Volume: theory against experiment

### C6H6Au2N4Sn (C2/c)
| source | value | notes |
|---|---|---|
| r2SCAN+rVV10 | 15.16 Å³/atom | calculated |
| experiment | 16.35 Å³/atom | 295 K, diffraction |

### x-Ca2SiO4 (P21/c)
| source | value | notes |
|---|---|---|
| DFT (r2SCAN) | 14.18 Å³/atom | calculated |
| experiment | 14.02 Å³/atom | 298 K, diffraction |

### GdCu2In (Fm-3m)
| source | value | notes |
|---|---|---|
| LDA+U | 17.14 Å³/atom | calculated |
| MS-PBEl | 18.16 Å³/atom | calculated |
| HSE12s | 18.91 Å³/atom | calculated |
| PET-OMat-S (machine-learned potential) | 18.53 Å³/atom | calculated |
| DFT-PBE | 18.79 Å³/atom | calculated |
| DFT-PBEsol | 17.74 Å³/atom | calculated |
| DFT (r2SCAN) | 18.26 Å³/atom | calculated |
| hybrid DFT (HSE06) | 18.73 Å³/atom | calculated |
| experiment | 18.32 Å³/atom | diffraction |
| experiment | 18.31 Å³/atom | diffraction |

### LiCaGe2 (Pnma)
| source | value | notes |
|---|---|---|
| DFT (r2SCAN) | 20.99 Å³/atom | calculated |
| r2SCAN+rVV10 | 20.74 Å³/atom | calculated |
| DFT-PBEsol | 20.43 Å³/atom | calculated |
| DFT-PBE | 21.32 Å³/atom | calculated |
| experiment | 21.35 Å³/atom | diffraction |

### CrI2 (Cmc21)
| source | value | notes |
|---|---|---|
| rVV10 | 33.56 Å³/atom | calculated |
| r2SCAN+D3(BJ) | 33.46 Å³/atom | calculated |
| PBE+D3(BJ) | 31.36 Å³/atom | calculated |
| PET-OMat-S+D3(BJ) (machine-learned potential) | 31.82 Å³/atom | calculated |
| r2SCAN+U+rVV10 | 33.69 Å³/atom | calculated |
| HSE06+D3 | 34.81 Å³/atom | calculated |
| r2SCAN+rVV10 | 33.36 Å³/atom | calculated |
| experiment | 33.43 Å³/atom | diffraction |

### C8H10N4NiO6S2 (P-1)
| source | value | notes |
|---|---|---|
| r2SCAN+rVV10 | 9.6 Å³/atom | calculated |
| experiment | 9.99 Å³/atom | 300 K, diffraction |

### Li2C2H2N10·3H2O (P-1)
| source | value | notes |
|---|---|---|
| r2SCAN+D4 | 9.1 Å³/atom | calculated |
| r2SCAN+rVV10 | 9 Å³/atom | calculated |
| experiment | 9.37 Å³/atom | 100 K, diffraction |

### C26H12N4S2 (P-1)
| source | value | notes |
|---|---|---|
| r2SCAN+rVV10 | 10.79 Å³/atom | calculated |
| experiment | 11.65 Å³/atom | 279 K, diffraction |

### ErCo(CN)6·4H2O (Cmcm)
| source | value | notes |
|---|---|---|
| r2SCAN+rVV10 | 11.46 Å³/atom | calculated |
| experiment | 11.91 Å³/atom | 225 K, diffraction |
| experiment | 11.86 Å³/atom | 100 K, diffraction |
| experiment | 11.89 Å³/atom | 150 K, diffraction |

### C5H4Br2OS2 (C2/c)
| source | value | notes |
|---|---|---|
| r2SCAN+D3(BJ)-ATM | 15 Å³/atom | calculated |
| SevenNet-0+D3(BJ) (machine-learned potential) | 14.47 Å³/atom | calculated |
| r2SCAN+D3(BJ) | 14.84 Å³/atom | calculated |
| rVV10 | 14.7 Å³/atom | calculated |
| r2SCAN+D4 | 14.99 Å³/atom | calculated |
| HSE06+D3(BJ) | 14.84 Å³/atom | calculated |
| MACE-MPA-0+D3(BJ) (machine-learned potential) | 15.75 Å³/atom | calculated |
| experiment | 15.00 Å³/atom | 100 K, diffraction |

### C24H20N4 (I-42m)
| source | value | notes |
|---|---|---|
| r2SCAN+rVV10 | 9.13 Å³/atom | calculated |
| experiment | 9.42 Å³/atom | 120 K, diffraction |

### C6H6ClNO2S (Cc)
| source | value | notes |
|---|---|---|
| r2SCAN+rVV10 | 11.03 Å³/atom | calculated |
| experiment | 11.77 Å³/atom | 299 K, diffraction |